Computed values

formula & symmetry & case & lab value & functional & remark & result \\
\hline
MoMgZn2 & P4/mmm & cell parameters taken from MoAgZn2 & - & HSE06 & - & average DOS within approximately ±0.2 eV of the Fermi level 0.413 states/eV per atom; mean carrier speed at the Fermi energy 5.866 10⁵ m/s \\
BiTeS & P1 & - & - & PBEsol & - & volume per atom 30.5 Å^3/atom \\
AuNiTe2 & R-3m & - & - & r2SCAN & - & E_form -0.05 eV per atom \\
CoAlSi & P21/m & at 3 GPa & - & r2SCAN & without LO-TO splitting & ω_max(Γ) 473 cm^-1 \\
fluorite calcium fluoride & - & under uniaxial strain of -1.5% in the [111] direction & unstrained CaF2 (Fm-3m): band gap = 12.2 eV & evGW0@r2SCAN & - & calculated E_gap 11.28 eV \\
B5Bi2As2Sb & R3m & -1% isotropic strain within the (0001) plane & - & HSE06 & - & calculated E_gap 0.88 eV \\
AsAt3 & R-3 & - & - & r2SCAN+D3(BJ) & - & volume per atom 40.1 Å^3/atom \\
TaNb3C3 & R3m & - & - & MACE-MPA-0 (machine-learned potential) & without LO-TO splitting & ω_max(Γ) 622 cm^-1 \\
Ca2HgO3 & R-3m & - & - & rev-vdW-DF2 & doubtful: it includes the strain energy of another functional's geometry & E_form -2.33 eV per atom \\
BaAuGa3 & I4mm & - & - & MS0 & - & calculated E_gap 0.00 eV \\
Na2InGaH4 & Amm2 & +1.6% uniaxial strain along [001] & - & PBEsol & - & softest optical mode frequency at q = 0 (negative if unstable) -31.47 cm^-1 \\
V4SnTe8 & F-43m & - & - & optPBE-vdW & - & volume per atom 27.5 Å^3/atom \\
FePd2Cu & P4/mmm & under uniaxial strain of -1.5% in the [001] direction & - & r2SCAN+rVV10 & - & average DOS within approximately ±0.2 eV of the Fermi level 0.586 states/eV per atom; mean carrier speed at the Fermi energy 4.862 10⁵ m/s; spin polarization around the Fermi energy -59.05 %; maximum local spin moment 3.363 μB; strain-induced change in total energy 0.493 meV atom⁻¹; applied uniaxial stress (σ > 0 for tension) -0.770 GPa \\
calcite calcium carbonate & - & pressure: 8 GPa & CaCO3 (R-3c) at ambient pressure: volume = 12.25 Å³/atom (295 K, diffraction) & PBEsol & - & volume per atom 11.1 Å^3/atom \\
Hf2GeTiO8 & Cmm2 & - & - & SevenNet-0 (machine-learned potential) & - & E_form -2.93 eV per atom \\
Sr2FeO2F2 & I4/mmm & under uniaxial strain of -3.6% in the [110] direction & - & HSE06 & without LO-TO splitting & ω_max(Γ) 548 cm^-1 \\